In5GaN6 in P31m, (10-10) surface, 15.6 Å film by HSE06 => calculated direct gap Eg,dir 1.188 eV
Mo2S3Se in Pm, sheet, 1 layer by HSE06@PBE => calculated direct gap Eg,dir 2.123 eV
α-cristobalite GeO2 in P41212, (001) surface, 11.0 Å film by HSE03 => calculated direct gap Eg,dir 3.440 eV [measured: bulk GeO2 (rutile, P42/mnm): band gap 4.6 eV (single crystal, spectroscopic ellipsometry)]
LaSi2NbO8 in I-4m2, (100) surface, 6.9 Å film by HSE06@PBE => calculated direct gap Eg,dir 4.657 eV
monoclinic HfO2, (010) surface plane, film thickness 10.4 Å by LDA => calculated direct gap Eg,dir 2.186 eV [measured: bulk HfO2 (monoclinic, P21/c): smallest direct gap 5.61 eV (powder, 300 K, diffuse reflectance)]
Zn2SSe in P3m1, (11-20) surface, 5.8 Å film by BLYP+D3 => calculated direct gap Eg,dir 2.900 eV
3R-MoS2 in R3m, rhombohedral, sheet, 1 ML by vdW-DF2 => calculated direct gap Eg,dir 1.425 eV
Ge2STe in Cm, monoclinic, (010) surface plane, film thickness 6.0 Å by revPBE => calculated direct gap Eg,dir 1.115 eV
zinc blende GeSi in F-43m, cubic by PBE0@PBE => calculated direct gap Eg,dir 3.182 eV
zinc-blende InP in F-43m, (110) surface, 12.5 Å film by PBE => calculated direct gap Eg,dir 1.139 eV [measured: bulk InP (F-43m): band gap 1.41 eV]
CdMg2O6Zn3 in P31m, trigonal, (10-10) surface plane, film thickness 14.9 Å by HSE06@PBE => calculated direct gap Eg,dir 3.139 eV
SiO2 in Pna21 by HSE06@PBE => calculated direct gap Eg,dir 7.461 eV [measured: SiO2 (P42/mnm): optical gap 8.75 eV (single crystal, 290 K, optical absorption threshold)]
orthorhombic SeSn in Pnma, orthorhombic, sheet, number of layers: 4 by HSE06@PBE => calculated direct gap Eg,dir 1.334 eV [measured: bulk SeSn (Pnma): smallest direct gap 1.3 eV]
AlIn4N2Sb3 in R3m, rhombohedral, (11-20) surface plane, film thickness 8.3 Å by PBEsol (remark: doubtful: the gap is so narrow that the bands may be crossed or inverted) => calculated direct gap Eg,dir 0.183 eV
KMgAs in P63mc, (11-20) surface, 8.9 Å film by HSE06@PBE => calculated direct gap Eg,dir 1.258 eV
Ag2As2Ce in P-3m1, trigonal, (11-20) surface plane, film thickness 6.5 Å by PBE (remark: doubtful: the gap is so narrow that the bands may be crossed or inverted) => calculated direct gap Eg,dir 0.109 eV